Calculations on PbS (space group Fm-3m) (on the lattice of PbSe) with GGA-PBE yield a Hill shear modulus of 24.23 GPa, a VRH-averaged elastic modulus E of 58.36 GPa, a second-order elastic constant C11 of 74.30 GPa, a second-order elastic constant C12 of 12.24 GPa, a second-order elastic constant C44 of 20.51 GPa and a ν_H of 0.205. Experiment gives unstrained PbS (Fm-3m) a Poisson's ratio of 0.28 (300 K, ultrasonic pulse-echo). Experiment gives unstrained PbS (galena, Fm-3m) a shear modulus of 31.9 GPa (298 K, Voigt-Reuss-Hill average), a Young's modulus of 83.3 GPa, a C12 of 29.8 GPa (single crystal, 298 K) and a C44 of 24.8 GPa (single crystal, 298 K). Experiment gives unstrained PbS (rock salt, Fm-3m) a C11 of 127 GPa (300 K).
Calculations on VTaNb₂C₄ (space group No. 119) (keeping the HfTaNb₂C₄ lattice) with GGA-PBEsol yield a near-Fermi-level density of states (DOS, window half-width ≈ 0.2 eV) of 0.477 states/eV per atom.
With GGA-PBEsol, we obtain for Hg₂SeTe (space group No. 160) a bulk modulus of 46 GPa.
With SCAN, we obtain for α-GeTe an electron band mass of 0.09 m_e.
With PET-OMAD-S (machine-learned potential), we obtain for cubic BaF2 (space group Fm-3m) (remark: without LO-TO splitting) an ω_max(Γ) of 236 cm-1. In experiments on BaF2 (Fm-3m), the highest zone-centre phonon is 240.9 cm⁻¹ (fluorite, single crystal, 300 K, Raman spectroscopy).
Calculations on TiNb₂N₃ (space group No. 187) (keeping the TiW₂N₃ lattice) with GGA-PBEsol yield a product of resistivity and electron mean free path along the c direction of 90.90 10⁻¹⁶ Ω m².
With PBE0, we obtain for antifluorite Li2S (space group Fm-3m) a theoretical direct band gap of 6.163 eV.
Calculations on Be₃CdTe₄ (space group No. 215) with DFT-LDA yield a theoretical band gap E_g of 1.71 eV.
With GGA-PBEsol, we obtain for cubic ZnSe a lattice constant a of 5.630 Å, a mass density of 5.371 g/cm^3, a mean NN distance of 2.438 Å, a minimum first-shell coordination distance d_min of Se of 2.438 Å and a distance from selenium to the furthest atom in its first coordination sphere of 2.438 Å. Experiment gives ZnSe (F-43m) a = 5.669 Å (cubic) and a density of 5.2 g/cm³.
Calculations on Sr4Se3O (space group Pm-3m) with GGA-PBEsol yield an atomic volume of 27.3 Å³/atom.
Calculations on CdHgSe₂ (space group No. 160) with GGA-PBEsol yield a second-order elastic constant C44 of 12.59 GPa, a ν_H of 0.371, a longitudinal sound velocity v_l (polycrystalline) of 3.228 km s⁻¹, a polycrystalline shear wave velocity of 1.460 km s⁻¹ and a θ_D^el of 160.3 K.
Calculations on fluorite-type AuGa₂ (+3% (001) biaxial strain) with vdW-DF-C09 yield a near-Fermi-level density of states (DOS, window half-width ≈ 0.2 eV) of 0.327 states/eV per atom, a mean Fermi velocity ⟨v_F⟩ of 11.21 10⁵ m/s and an average in-plane normal stress (+ tensile, − compressive) of 1.683 GPa.
With GGA-PBEsol, we obtain for ScGaN2 (space group P3m1) (at 5 GPa) a min. optical phonon freq. at Γ (imag. as negative) of 146.5 cm-1, a lattice thermal conductivity (κ_xx + κ_yy + κ_zz)/3 at 300 K of 47.09 W/(m K), a phonon thermal conductivity κ_ph in the plane normal to c at 300 K of 52.26 W/(m K), a κ_L along the c axis at 300 K of 36.76 W/(m K) and a κ_l,avg (300 K, no isotope scattering) of 48.44 W/(m K).
With r²SCAN, we obtain for AgCuTi₂ (space group No. 156) (keeping the AgCuAl₂ lattice) a basal-plane resistivity scaling figure of merit (ρ_0λ) of 25.88 10⁻¹⁶ Ω m² and a product of resistivity and electron mean free path along the c direction of 31.33 10⁻¹⁶ Ω m².
With r²SCAN, we obtain for K₂PtBr₄ (space group No. 123) (-1% (001) biaxial strain) an atomic volume of 33.5 Å³/atom.
Calculations on WTiC (space group No. 119) with r²SCAN yield an atomic volume of 12.9 Å³/atom.
Calculations on SrAl2Si2 (space group P-3m1) with GGA-PBEsol yield an atomic volume of 22.1 Å³/atom.
Calculations on CsRbBr2 (space group P4/mmm) with GGA-PBEsol yield a Hill shear modulus of 6.16 GPa, a VRH-averaged elastic modulus E of 15.98 GPa, a highest phonon frequency at q = 0 for the cell used in the calculation of 90.03 cm-1, a ΔE_mix vs. Fm3̄m RbBr and Fm3̄m CsBr of 9.256 meV per atom, a ν_H of 0.297 and a longitudinal sound velocity v_l (polycrystalline) of 2.432 km s⁻¹.
With rev-vdW-DF2, we obtain for alpha-Ta₂C (at 3 gigapascals) (remark: without LO-TO splitting) an ω_max(Γ) of 662 cm-1.
Calculations on c-BAs (+4.5% strain applied along the [111] axis) with DFT-LDA yield a theoretical direct band gap of 2.360 eV. Experimentally, unstrained BAs (zinc blende, F-43m) has a smallest direct gap of 4.12 eV (300 K, spectroscopic ellipsometry).
Calculations on cubic GaP (-1% (111) biaxial strain) with PBEsol on HSE06 bands+SOC yield an orientation-averaged electron mobility at 300 K of 250.4 cm2/V·s, a directionally averaged electron mobility in the plane of the applied strain at T = 300 K of 220.1 cm2/V·s, an electron mobility perpendicular to the strained plane at 300 K of 311.0 cm2/V·s, a directionally averaged hole mobility at 300 K of 316.2 cm2/V·s, an in-plane averaged hole mobility μ_h (strained plane, T = 300 K) of 405.2 cm2/V·s and an out-of-plane hole mobility at 300 K (normal to the strain plane) of 138.4 cm2/V·s. In the lab, unstrained GaP (F-43m) shows an electron mobility of 200 cm²/(V s) and a hole mobility of 150 cm²/(V s) (300 K, handbook's upper value for pure samples).
Calculations on BeZn₂S₃ (space group No. 156) with GGA-PBEsol yield an E_form of -0.87 eV atom⁻¹.
Calculations on Li₂CuAs (space group No. 194) (keeping the Li₂CuP lattice) with DFT-LDA yield a near-Fermi-level density of states (DOS, window half-width ≈ 0.2 eV) of 0.087 states/eV per atom.
Calculations on ScAlN2 (space group P-4m2) (on the lattice of GaAlN2) with GGA-PBEsol yield a mean NN distance of 1.888 Å and an average nearest-neighbor distance at the 4-coordinate Sc site of 1.996 Å.